Computed values

Q: What does r2SCAN+rVV10 give for Fe₂As (P4/nmm)?
A: The density of states within about 0.4 eV of the Fermi level is 0.580 states/eV per atom, the spin polarisation near the Fermi level is -36.01 % and the largest spin moment on one atom is 2.932 μB.
In experiments on it, the ordered moment is 1.28 μB (for Fe, neutron diffraction).

Q: What does GGA-PBE give for Pt₆Si₃Ge (C2/m)?
A: The density of states within about 0.4 eV of the Fermi level is 0.362 states/eV per atom and the energy of mixing from Pt3Ge2 and Pt3Si2 in the Cmcm structure is -4.198 meV/atom.